| compound | symmetry | case | method | remark | result | lab value |
|---|---|---|---|---|---|---|
| NaNb₃O₈ | Pmmn, no. 59 | Cl on the O site (Cl_O) (site 4 of 5), substitution level 1/32 | HSE06 | - | calculated max. energy gap near EF 3.632 eV; calculated HOMO-LUMO energy gap ΔEHL 0.000 eV | - |
| monoclinic InO₄V | C2/m, no. 12 | Nb on the In site (Nb_In) (site 1 of 2), with 12.5% niobium | PBEsol | doubtful | calculated max. energy gap near EF 2.536 eV | - |
| Cd₂S₃SeZn₂ | P2, no. 3 | - | DD-RSH-CAM | doubtful: the k-mesh, or the interpolation on it, may be too coarse | calculated max. energy gap near EF 2.906 eV; calculated HOMO-LUMO energy gap ΔEHL 2.906 eV | - |
| MgO₂ | Pa3̄, no. 205 | As on the Mg site (As_Mg), substitution level 1/16 | M05-2X | doubtful: the cell's symmetry or starting geometry may have kept it from a lower structure | calculated max. energy gap near EF 4.121 eV; calculated HOMO-LUMO energy gap ΔEHL 0.000 eV; largest atomic spin magnetic moment 0.109 Bohr magnetons | MgO2 (Pa-3): optical gap = 4.41 eV (nanostructure, UV-Vis absorption) |
| Al₂AsGa₄Sb₅ | P1, no. 1 | B on the Ga site (B_Ga) (site 2 of 4), substitution level 1/12 | M08-HX | - | calculated max. energy gap near EF 2.510 eV; calculated HOMO-LUMO energy gap ΔEHL 2.510 eV | - |
| AgF₂Na | R3̄m, no. 166 | Hg on the Na site (Hg_Na), substitution level 1/7 | DSH | doubtful: a missing or small moment may come from starting with too little spin, or none | calculated max. energy gap near EF 3.456 eV; calculated HOMO-LUMO energy gap ΔEHL 0.000 eV; total spin moment per cell 0.000 Bohr magnetons; largest atomic spin magnetic moment 0.000 Bohr magnetons | - |
| Br₅NiRb₂ | I4mm, no. 107 | Ba on the Rb site (Ba_Rb), substitution level 1/8 | PBEsol | doubtful: the moment doesn't fit the electron count, so bands are partly filled on this k-mesh | calculated max. energy gap near EF 0.246 eV | - |
| B3 MgSe | - | Sn on the Mg site (Sn_Mg), substitution level 1/27 | r²SCAN | - | calculated max. energy gap near EF 1.577 eV; calculated HOMO-LUMO energy gap ΔEHL 1.577 eV | undoped MgSe (zinc blende, F-43m): band gap = 4.05 eV (300 K) |
| As₂GaK₂Li | Cmce, no. 64 | - | HSE06 | - | calculated max. energy gap near EF 1.558 eV; calculated HOMO-LUMO energy gap ΔEHL 1.558 eV | - |
| As₄In₂SnZn | I4̄2m, no. 121 | Ge on the As site (Ge_As), substitution level 1/16 | HSE06 | doubtful: the cell isn't fully relaxed | calculated max. energy gap near EF 0.220 eV; calculated HOMO-LUMO energy gap ΔEHL 0.000 eV | - |
| AgCrS₄Ti | P2, no. 3 | vanadium on the Ti site (site 2 of 2), substitution level 1/4 | HSE06 | - | calculated max. energy gap near EF 0.873 eV; calculated HOMO-LUMO energy gap ΔEHL 0.873 eV; total spin moment per cell 13 Bohr magnetons; largest atomic spin magnetic moment 2.935 Bohr magnetons | - |
| wurtzite MgTe | - | Ru on the Mg site (Ru_Mg), substitution level 1/18 | HSE06 | - | calculated max. energy gap near EF 1.166 eV; calculated HOMO-LUMO energy gap ΔEHL 1.166 eV; total spin moment per cell 2 Bohr magnetons; largest atomic spin magnetic moment 1.499 Bohr magnetons | undoped MgTe (β, wurtzite, P63mc): band gap = 3.49 eV (direct) |
| cubic CdSe | F4̄3m, no. 216 | - | HSE06 | - | calculated max. energy gap near EF 1.635 eV; calculated HOMO-LUMO energy gap ΔEHL 1.635 eV | band gap = 1.7 eV (zincblende, 300 K) |
| Ge₃Si₉Sn₄ | Pm, no. 6 | In on the Sn site (In_Sn) (next to 2 Si and 2 Sn), substitution level 1/8 | HSE06 | - | calculated max. energy gap near EF 0.219 eV; calculated HOMO-LUMO energy gap ΔEHL 0.000 eV | - |
| BrPZn₂ | I4̄2d, no. 122 | neutral Zn vacancy defect (Vac_Zn), 32-atom simulation cell | HISS | - | calculated max. energy gap near EF 3.038 eV; calculated HOMO-LUMO energy gap ΔEHL 3.038 eV | - |
| AcBrFI | - | neutral Ac vacancy defect (Vac_Ac) in a sheet, 36-atom simulation cell | r²SCAN | - | calculated max. energy gap near EF 2.559 eV; calculated HOMO-LUMO energy gap ΔEHL 0.726 eV | - |